{"formula": "Hf1 Mg1 O3", "sg": "No. 161", "xc": "G0W0 with the Bethe-Salpeter equation (from r²SCAN)", "calculated optical bandgap at the G0W0/BSE level [eV]": 7.00, "lowest direct exciton energy (G0W0+BSE) [eV]": 7.02, "calculated exciton binding energy Eb accounted for in the optical band gap [eV]": 0.66}
{"formula": "Al2 Ba2 Ca1 F14 Mg1", "sg": "No. 15", "xc": "G0W0 with the Bethe-Salpeter equation (from r²SCAN)", "calculated optical bandgap at the G0W0/BSE level [eV]": 10.83, "lowest direct exciton energy (G0W0+BSE) [eV]": 10.83, "calculated exciton binding energy Eb accounted for in the optical band gap [eV]": 1.37}
{"formula": "La1 O3 Y1", "sg": "No. 73", "xc": "G0W0 with the Bethe-Salpeter equation (from r²SCAN)", "calculated optical bandgap at the G0W0/BSE level [eV]": 5.31, "lowest direct exciton energy (G0W0+BSE) [eV]": 5.31, "calculated exciton binding energy Eb accounted for in the optical band gap [eV]": 0.45}
{"formula": "Al4 O7 Sr1", "sg": "No. 15", "xc": "G0W0 with the Bethe-Salpeter equation (from r²SCAN)", "calculated optical bandgap at the G0W0/BSE level [eV]": 6.26, "lowest direct exciton energy (G0W0+BSE) [eV]": 6.26, "calculated exciton binding energy Eb accounted for in the optical band gap [eV]": 0.70, "measured": "Al4 O7 Sr1 (C2/c): optical gap 5.11 eV (powder, doped with 15% Dy3+, combustion synthesis, UV absorption)"}
{"formula": "hexagonal Li2O2", "xc": "G0W0 with the Bethe-Salpeter equation (from r²SCAN)", "calculated optical bandgap at the G0W0/BSE level [eV]": 4.50, "lowest direct exciton energy (G0W0+BSE) [eV]": 4.50, "calculated exciton binding energy Eb accounted for in the optical band gap [eV]": 1.97, "measured": "optical gap 3.0 eV (powder, 295 K, UV/Vis diffuse reflectance)"}
{"formula": "Ba1 Ca1 Ge1", "sg": "No. 62", "xc": "G0W0 with the Wannier-Mott model (from r²SCAN)", "remark": "with the binding by the Wannier-Mott model", "calculated optical bandgap at the G0W0/BSE level [eV]": 0.74, "lowest direct exciton energy (G0W0+BSE) [eV]": 0.74}
{"formula": "Na1 Sb1 Sn1 Te3", "sg": "No. 156", "xc": "G0W0 with the Wannier-Mott model (from r²SCAN)", "remark": "with the binding by the Wannier-Mott model", "calculated optical bandgap at the G0W0/BSE level [eV]": 0.84, "lowest direct exciton energy (G0W0+BSE) [eV]": 0.84}
{"formula": "Ag1 B1 Se2", "sg": "No. 122", "xc": "G0W0 with the Wannier-Mott model (from r²SCAN)", "remark": "with the binding by the Wannier-Mott model", "calculated optical bandgap at the G0W0/BSE level [eV]": 2.70, "lowest direct exciton energy (G0W0+BSE) [eV]": 2.70}
{"formula": "Ba2 O7 Si2 Zn1", "sg": "No. 15", "xc": "G0W0 with the Bethe-Salpeter equation (from r²SCAN)", "remark": "estimated for the indirect exciton, with the direct one at 6.46 eV", "calculated optical bandgap at the G0W0/BSE level [eV]": 6.30}
{"formula": "wollastonite (CaSiO3)", "sg": "No. 2", "xc": "G0W0 with the Bethe-Salpeter equation (from r²SCAN)", "remark": "estimated for the indirect exciton, with the direct one at 7.30 eV", "calculated optical bandgap at the G0W0/BSE level [eV]": 7.13}
{"formula": "Na8Al6Si6O25", "sg": "R3", "xc": "G0W0 with the Bethe-Salpeter equation (from r²SCAN)", "calculated optical bandgap at the G0W0/BSE level [eV]": 3.40, "lowest direct exciton energy (G0W0+BSE) [eV]": 3.40, "calculated exciton binding energy Eb accounted for in the optical band gap [eV]": 1.28}
{"formula": "Ga1 Mg2 N4 Sb1", "sg": "No. 7", "xc": "G0W0 with the Wannier-Mott model (from r²SCAN)", "remark": "with the binding by the Wannier-Mott model", "calculated optical bandgap at the G0W0/BSE level [eV]": 3.18, "lowest direct exciton energy (G0W0+BSE) [eV]": 3.18}
{"formula": "Al1 Si1 Te1", "sg": "No. 166", "xc": "G0W0 with the Wannier-Mott model (from r²SCAN)", "remark": "estimated for the indirect exciton, with the direct one at 2.30 eV, and with the binding by the Wannier-Mott model", "calculated optical bandgap at the G0W0/BSE level [eV]": 2.03}
{"formula": "Al2 N2 O3 Si1 Sr1", "sg": "No. 19", "xc": "G0W0 with the Bethe-Salpeter equation (from r²SCAN)", "calculated optical bandgap at the G0W0/BSE level [eV]": 5.83, "lowest direct exciton energy (G0W0+BSE) [eV]": 5.83, "calculated exciton binding energy Eb accounted for in the optical band gap [eV]": 0.48}
{"formula": "CsLuCdTe3", "sg": "Cmcm", "xc": "G0W0 with the Wannier-Mott model (from r²SCAN)", "remark": "with the binding by the Wannier-Mott model", "calculated optical bandgap at the G0W0/BSE level [eV]": 2.72, "lowest direct exciton energy (G0W0+BSE) [eV]": 2.77}
{"formula": "Ga1 I1 S1", "sg": "No. 58", "xc": "G0W0 with the Bethe-Salpeter equation (from r²SCAN)", "calculated optical bandgap at the G0W0/BSE level [eV]": 2.47, "lowest direct exciton energy (G0W0+BSE) [eV]": 2.47, "calculated exciton binding energy Eb accounted for in the optical band gap [eV]": 0.28}